[r2SCAN+D3(BJ)-ATM] monoclinic Na2SnCl5F in Cm, No. 8: electron band mass = 0.64 m0
[r2SCAN+D3(BJ)] 3R-indium monoselenide, +3% [1-100]/[0001] shear strain: theoretical Eg^dir = 0.821 eV [measured: unstrained InSe (rhombohedral, R3m): smallest direct gap = 1.35 eV]
[SOGGA] SrCaAu2P2 in Imm2: volume per atom = 21 Å³ per atom
[PET-OMat-S+D3(BJ) (machine-learned potential)] monoclinic Na2ThBrCl5 in Cm, No. 8: formation enthalpy = -2.2 eV per atom
[hybrid DFT (HSE06)] CuIn3As2S2 in P-4m2: elastic stiffness constant C44 = 36.58 GPa, Poisson's ratio (Hill) = 0.304, aggregate compressional wave velocity VP = 4.365 km s⁻¹, polycrystalline shear wave velocity = 2.315 km s⁻¹, elastic-constant Debye temperature TD = 263.8 K
[HSE12s] Co2AlSi2 in P-3m1, +1.5% biaxial strain in the (10-10) plane, other dimensions held: density of electronic states g(E) within roughly 0.2 eV on either side of the Fermi level = 0.222 states/eV per atom, elastic strain energy = 8.564 meV atom⁻¹, average of the two in-plane principal stresses (tension taken as positive) = 7.524 GPa
[DFT (r2SCAN)] rhombohedral ordered SnS0.4Se0.4Te0.2 in R3m, No. 160 (remark: without LO-TO splitting): highest Γ-point phonon frequency = 218 cm⁻¹
[DFT-PBEsol] orthorhombic Al4TiGeO10 in Amm2, No. 38: polycrystalline shear wave velocity = 4.980 km s⁻¹, elastic-constant Debye temperature TD = 765.8 K
[DFT (r2SCAN)] tetragonal Cs2MgTiTe4 in I-42m, No. 121: theoretical band gap = 1.6 eV
[PBE0] monoclinic ordered Sr0.5Ca0.5AlSiO4F in C2, No. 5: theoretical band gap = 7.9 eV
[DFT (r2SCAN)] rhombohedral RbTlBa2Br6 in R3, No. 146: low-frequency dielectric constant = 7
[WC] hexagonal Zr4AuAlN2 in P-6m2, No. 187: density of electronic states g(E) within roughly 0.2 eV on either side of the Fermi level = 0.514 states/eV per atom
[DFT (LDA)] orthorhombic HfTi2GeO8 in Imm2, No. 44: theoretical Eg^dir = 1.462 eV
[SevenNet-l3i5 (machine-learned potential)] rhombohedral YNiMnZn in R3m, No. 160 (remark: doubtful: it relaxed to a cell whose proportions differ from the given one's by over 8%): formation enthalpy = -0.2 eV per atom
[SG4] BaPbF4 in P4/mmm: electron band mass = 0.53 m0
[SevenNet-0 (machine-learned potential)] rhombohedral CaSc2TiO6 in R-3, No. 148: compression modulus = 94 GPa
[DFT (r2SCAN)] orthorhombic ordered Cd0.75Zn0.25Te in Amm2, No. 38, +1.5% [100] uniaxial strain: elastic strain energy = 1.005 meV atom⁻¹, uniaxial tensile stress (negative in compression) = 0.639 GPa
[GFN1-xTB (tight binding)] trigonal GeSi10C in P3m1, No. 156, (0001) biaxial strain, ε∥ = -3%, ε⊥ = 0 (remark: without LO-TO splitting): highest Γ-point phonon frequency = 656 cm⁻¹
[DFT-PBEsol] tetragonal Sc2Zr2Ag in I4/mmm, No. 139: compression modulus = 85 GPa
[DFT (r2SCAN)] hexagonal MgSc2B6 in P6/mmm, No. 191: room-temperature resistivity = 14 μΩ·cm
[PET-OMat-S (machine-learned potential)] hexagonal InBiO2 in P63/mmc, No. 194, -2.4% equibiaxial strain in (11-20): elastic strain energy = 12.94 meV atom⁻¹, average of the two in-plane principal stresses (tension taken as positive) = -5.196 GPa
[rVV10] IO2F in Cc: formation enthalpy = -0.9 eV per atom
[DFT-PBEsol] YTeF in Cmcm: compression modulus = 48 GPa
[SOGGA11] V6SnSb in Pm-3: volume per atom = 16 Å³ per atom
[DFT-PBEsol] Li4AgAu3O4 in C2/m: calculated density = 8.870 g/cm³, mean distance to the closest neighbouring atom = 2.083 Å, unit-cell edge length a = 10.80 Å, b = 5.665 Å, unit-cell edge length c = 5.372 Å, angle between the a and c axes of the conventional cell = 115.8 deg
[AK13] LiNbO3-type ZnSnO3 in R3c, +4.5% uniaxial strain along [1-100], other dimensions held: theoretical Eg^dir = 1.898 eV [measured: unstrained ZnSnO3 (R3c): band gap = 3.4 eV]
[MACE-MPA-0 (machine-learned potential)] hexagonal TiPdGe in P-62m, No. 189: volume per atom = 16 Å³ per atom [measured: volume = 15.52 Å³/atom (293 K, diffraction)]
[MACE-MPA-0 (machine-learned potential)] ZnTaVO6 in P1: compression modulus = 41 GPa
[rev-vdW-DF2] ZrSnSeTe3 in P3m1: density of electronic states g(E) within roughly 0.2 eV on either side of the Fermi level = 0.611 states/eV per atom
[DFT-PBEsol] tetragonal La2PTe in P4/mmm, No. 123, constrained to the La2AsTe lattice: ρ0λ within the basal plane = 20.68 10⁻¹⁶ Ω m², c-axis resistivity–mean free path product = 22.09 10⁻¹⁶ Ω m²
[DFT (r2SCAN)] InAlPAs in Pmm2, on the lattice of InGaPAs: mean distance to the closest neighbouring atom = 2.456 Å, average distance from the Al site to its 4 nearest neighbors = 2.433 Å
[rVV10] tetragonal MgSn2GeO4 in I4mm, No. 107: electron band mass = 0.40 m0